HSE06 run on monoclinic Sr2AlH7 (space group C2/c, #15) finished: V/N = 11.9 Å^3/atom
r2SCAN run on rhombohedral AgHf4N3 (space group R-3m, #166) finished: V/N = 13.8 Å^3/atom
r2SCAN run on monoclinic BiP5 (space group P21, #4) finished: V/N = 22.5 Å^3/atom
HSE06 run on CuPt-ordered GaAlAs2 finished: V/N = 22.9 Å^3/atom
r2SCAN run on orthorhombic MgNiGa4 (space group Cmcm, #63) finished: V/N = 16.1 Å^3/atom
r2SCAN run on schafarzikite-type ZnSb2O4 finished: V/N = 15.6 Å^3/atom; vs experiment: volume = 15.28 Å³/atom (diffraction)
optB86b-vdW run on orthorhombic Pr2NBr2F (space group Ibam, #72) finished: V/N = 21.3 Å^3/atom
r2SCAN run on orthorhombic SrMgF4 (space group Cmc21, #36) finished: V/N = 13.3 Å^3/atom; vs experiment: SrMgF4 (P21): volume = 13.31 Å³/atom (298 K, diffraction)
r2SCAN+rVV10 run on hexagonal Er5Al (space group P-62m, #189) finished: V/N = 27.0 Å^3/atom
r2SCAN run on monoclinic La3BiO6 (space group P21/c, #14) finished: V/N = 18.3 Å^3/atom
optB86b-vdW run on YAlC (space group Cmcm) finished: V/N = 16.2 Å^3/atom
r2SCAN run on hexagonal RbAg3Al2 (space group P6/mmm, #191) finished: V/N = 21.9 Å^3/atom
optB86b-vdW run on rhombohedral Hf6ON (space group R-3, #148) finished: V/N = 17.1 Å^3/atom
r2SCAN run on Hf2GeN (space group P63/mmc) finished: V/N = 15.2 Å^3/atom
r2SCAN run on Cu3Mg2AsO6 (space group R-3c) finished: V/N = 11.0 Å^3/atom
r2SCAN run on RbCa(CO3)F (space group P-62m) finished: V/N = 15.3 Å^3/atom; vs experiment: volume = 15.51 Å³/atom (293 K, diffraction)
r2SCAN run on tetragonal Au3Be4 (space group I4/mmm, #139) finished: V/N = 12.2 Å^3/atom
r2SCAN run on rhombohedral Sr2Pt6Zn3 (space group R-3c, #167) finished: V/N = 18.6 Å^3/atom
r2SCAN run on orthorhombic RaTa8O14 (space group Pbam, #55) finished: V/N = 12.6 Å^3/atom
r2SCANh run on Dy2MnPdO6 (space group P21/c) finished: V/N = 11.4 Å^3/atom
r2SCAN run on monoclinic Mg3CdO4 (space group Cm, #8) finished: V/N = 12.9 Å^3/atom
r2SCAN run on cubic Zr4Rh2N (space group Fd-3m, #227) finished: V/N = 17.0 Å^3/atom
PBEsol run on tetragonal BaLaNb2O6 (space group P4/mmm, #123) finished: V/N = 13.3 Å^3/atom
PBEsol run on Zr3Co4Ge2Si2 (space group Immm) finished: V/N = 14.1 Å^3/atom
r2SCAN+U+rVV10 run on trigonal FeIrBr6 (space group P-31c, #163) finished: V/N = 26.6 Å^3/atom
r2SCAN run on monoclinic AgAuSe (space group C2/m, #12) finished: V/N = 23.0 Å^3/atom
r2SCAN+rVV10 run on triclinic Bi3NbO7 (space group P-1, #2) finished: V/N = 15.7 Å^3/atom
r2SCAN run on C15 ScAl2 (space group Fd-3m, #227) finished: V/N = 18.0 Å^3/atom
vdW-DF-cx run on monoclinic InSbTe4 (space group C2/m, #12) finished: V/N = 35.1 Å^3/atom
r2SCAN run on tetragonal BaY2PtO5 (space group P4/mbm, #127) finished: V/N = 14.0 Å^3/atom
r2SCAN+U run on rhombohedral ZnMnF6 (space group R-3, #148) finished: V/N = 11.7 Å^3/atom
r2SCAN run on LiNi4Si (space group Cmmm) finished: V/N = 10.3 Å^3/atom